Calculated properties

formula; space group; method; theoretical DD-RSH-CAM band gap [eV]; measured
rhombohedral Bi2GeTe4; R-3m, rhombohedral; DD-RSH-CAM; 0.59; band gap = 0.19 eV (trigonal)
monoclinic CuAlTeS; Cc, monoclinic; DD-RSH-CAM; 2.93; -
orthorhombic AgCd2AlS4 (silver cadmium aluminum sulfide); Pmn2_1, orthorhombic; DD-RSH-CAM; 3.31; -
Ruddlesden–Popper Sr3Ti2O7; I4/mmm; DD-RSH-CAM; 4.64; band gap = 3.44 eV (powder, 295 K, diffuse reflectance)